Task: estimate the vdW-DF-C09 result for orthorhombic La3Y2Bi4Sb [Imm2].
Answer: electronic DOS in a window of about ±0.4 eV centered on the Fermi energy 0.202 states/eV per atom

Q: What does r2SCAN meta-GGA give for orthorhombic Au8Ag3Ga2 [Cmmm]?
A: The electronic DOS in a window of about ±0.4 eV centered on the Fermi energy is 0.294 states/eV per atom.

Q: What does DFT (PBEsol) give for an As substitutional on Ge (As_Ge) (site 3 of 3) in rhombohedral Sn3Ge3Si8 [R3m] (1-in-9 replacement) (remark: doubtful: it relaxed to a cell whose proportions differ from the given one's by over 8%)?
A: The electronic DOS in a window of about ±0.4 eV centered on the Fermi energy is 0.155 states/eV per atom.

Task: estimate the DFT (PBEsol) result for neutral Au on the Ca site (Au_Ca) in tetragonal CaAu2GaGe [P4/nmm] (30-atom simulation cell).
Answer: electronic DOS in a window of about ±0.4 eV centered on the Fermi energy 0.407 states/eV per atom

Q: What does HSE06 hybrid DFT give for an O substitutional on N (O_N) in rhombohedral ScZrN2 [R-3m] (1-in-14 replacement)?
A: The electronic DOS in a window of about ±0.4 eV centered on the Fermi energy is 0.197 states/eV per atom.

Q: What does DFT (PBEsol) give for a substitutional bromine impurity at the arsenic site (6-fold site) in monoclinic As2 W1 [C2/m] (1/24 substitution) (remark: doubtful: the cell isn't fully relaxed)?
A: The electronic DOS in a window of about ±0.4 eV centered on the Fermi energy is 0.478 states/eV per atom.

Q: What does DFT (PBEsol) give for an Au substitutional on Pd (Au_Pd) in cubic PdCuAl2 [Fm-3m] (1-in-8 replacement)?
A: The electronic DOS in a window of about ±0.4 eV centered on the Fermi energy is 0.207 states/eV per atom.

Task: estimate the r2SCAN meta-GGA result for bixbyite-type divanadium trioxide.
Answer: electronic DOS in a window of about ±0.4 eV centered on the Fermi energy 0.475 states/eV per atom, spin polarization near EF 99.99 % and largest on-site spin moment 1.774 μB
Measurements on it find an ordered moment of 0.71 μB (cubic bixbyite, for V, 4 K, neutron powder diffraction).

Q: What does r2SCAN meta-GGA give for a Si substitutional on Al (Si_Al) in cubic TiMo6Al [Pm-3] (1-in-4 replacement)?
A: The electronic DOS in a window of about ±0.4 eV centered on the Fermi energy is 0.676 states/eV per atom.

Q: What does DFT (PBEsol) give for a neutral Mo-on-W antisite (site 2 of 2) in TiW2MoAl12 [Pmm2] (32-atom cell)?
A: The electronic DOS in a window of about ±0.4 eV centered on the Fermi energy is 0.427 states/eV per atom.

Q: What does HSEsol give for Mg substituting for Cu in Ca2CuO3 [Immm] (1 in 5)?
A: The electronic DOS in a window of about ±0.4 eV centered on the Fermi energy is 0.059 states/eV per atom.

Task: estimate the DFT (PBEsol) result for a neutral Ni vacancy (V_Ni) (next to 4 Cr and 8 Ni) in tetragonal CrMnNi6 [P4/mmm] (32-atom simulation cell).
Answer: electronic DOS in a window of about ±0.4 eV centered on the Fermi energy 1.130 states/eV per atom, spin polarization near EF 43.07 %, net spin magnetization integrated over the cell 22.53 μB and largest on-site spin moment 3.232 μB

Q: What does HSE06 hybrid DFT give for a neutral native Y interstitial (Y_i) in tetragonal MgY2Cu2 [P4/mbm] (30-atom simulation cell)?
A: The electronic DOS in a window of about ±0.4 eV centered on the Fermi energy is 0.588 states/eV per atom.

Q: What does r2SCAN+rVV10 give for orthorhombic Fe5Co6Ga [Immm]?
A: The electronic DOS in a window of about ±0.4 eV centered on the Fermi energy is 0.271 states/eV per atom, the spin polarization near EF is 4.53 % and the largest on-site spin moment is 3.101 μB.

Task: estimate the GFN1-xTB (tight binding) result for orthorhombic TiMo3S8 [Pmm2].
Answer: electronic DOS in a window of about ±0.4 eV centered on the Fermi energy 0.426 states/eV per atom

Q: What does optPBE-vdW give for a Bi substitutional on Pd (Bi_Pd) (site 2 of 2) in TiAl3-type Pd3In [I4/mmm] (1-in-24 replacement)?
A: The electronic DOS in a window of about ±0.4 eV centered on the Fermi energy is 0.459 states/eV per atom.

Q: What does r2SCAN+SOC give for a Bi substitutional on Si (Bi_Si) (next to 3 Co, 5 Hf and 1 Si) in monoclinic Hf2CoSi2 [C2/m] (1-in-12 replacement)?
A: The electronic DOS in a window of about ±0.4 eV centered on the Fermi energy is 0.544 states/eV per atom.

Task: estimate the DFT-LDA result for Pb substituting for Al in Cu9GaAl2 [P4/mmm] (1 in 8).
Answer: electronic DOS in a window of about ±0.4 eV centered on the Fermi energy 0.278 states/eV per atom

Q: What does r2SCAN meta-GGA give for cubic VCo3 [Pm-3m]?
A: The electronic DOS in a window of about ±0.4 eV centered on the Fermi energy is 0.790 states/eV per atom.

Task: estimate the HSE06 hybrid DFT result for a Li substitutional on Ag (Li_Ag) in tetragonal Ca2Ag [I4/mmm] (1-in-9 replacement).
Answer: electronic DOS in a window of about ±0.4 eV centered on the Fermi energy 0.710 states/eV per atom

Q: What does BEEF-vdW give for monoclinic Hf2ZrV2Se10 [C2/m]?
A: The electronic DOS in a window of about ±0.4 eV centered on the Fermi energy is 0.489 states/eV per atom, the spin polarization near EF is 69.70 % and the largest on-site spin moment is 1.291 μB.

Q: What does vdW-DF3-opt2 give for cubic Cu12Al3Ge [Im-3m]?
A: The electronic DOS in a window of about ±0.4 eV centered on the Fermi energy is 0.291 states/eV per atom.

Q: What does DFT (PBEsol) give for Ti substituting for Nb (6-fold site) in Nb3B2 [P4/mbm] (1 in 18)?
A: The electronic DOS in a window of about ±0.4 eV centered on the Fermi energy is 0.346 states/eV per atom.

Task: estimate the DFT-LDA result for tetragonal MnCo4Ge6 [I-42m].
Answer: electronic DOS in a window of about ±0.4 eV centered on the Fermi energy 0.450 states/eV per atom, spin polarization near EF -19.08 % and largest on-site spin moment 3.682 μB

Q: What does SG4 give for neutral Zn on the Mg site (Zn_Mg) in orthorhombic Ca5MgZn2 [Fmmm] (32-atom simulation cell)?
A: The electronic DOS in a window of about ±0.4 eV centered on the Fermi energy is 0.962 states/eV per atom.

Q: What does r2SCAN meta-GGA give for neutral Ta on the Sn site (Ta_Sn) in tetragonal Ti2TaSn [P4_2/mmc] (32-atom simulation cell)?
A: The electronic DOS in a window of about ±0.4 eV centered on the Fermi energy is 1.186 states/eV per atom.

Q: What does r2SCAN+D3(BJ) give for orthorhombic HfNbTi2O8 [Pmm2]?
A: The electronic DOS in a window of about ±0.4 eV centered on the Fermi energy is 0.400 states/eV per atom.

Q: What does DFT-LDA give for hexagonal Ru7Co3 [P-6m2]?
A: The electronic DOS in a window of about ±0.4 eV centered on the Fermi energy is 1.098 states/eV per atom, the spin polarization near EF is -3.73 % and the largest on-site spin moment is 1.032 μB.

Task: estimate the HSE12s result for a Cd substitutional on Au (Cd_Au) (site 1 of 2) in orthorhombic Au4Ag3Bi [Pmma] (1-in-16 replacement).
Answer: electronic DOS in a window of about ±0.4 eV centered on the Fermi energy 0.241 states/eV per atom

Task: estimate the r2SCAN meta-GGA result for a neutral Ga vacancy (Vac_Ga) (site 2 of 2) in tetragonal VFe4Ga3 [I4/mmm] (32-atom simulation cell) (remark: doubtful: it relaxed to a cell whose proportions differ from the given one's by over 8%).
Answer: electronic DOS in a window of about ±0.4 eV centered on the Fermi energy 0.673 states/eV per atom, spin polarization near EF -48.88 %, net spin magnetization integrated over the cell 32.57 μB and largest on-site spin moment 2.760 μB

Q: What does DFT (PBEsol) give for tetragonal Be7FeCu8 [I4/mmm] (near pair)?
A: The electronic DOS in a window of about ±0.4 eV centered on the Fermi energy is 0.330 states/eV per atom, the spin polarization near EF is -18.40 %, the net spin magnetization integrated over the cell is 4.214 μB and the largest on-site spin moment is 2.145 μB.

Q: What does HISS give for monoclinic Au3Ag4In5 [Cm]?
A: The electronic DOS in a window of about ±0.4 eV centered on the Fermi energy is 0.230 states/eV per atom.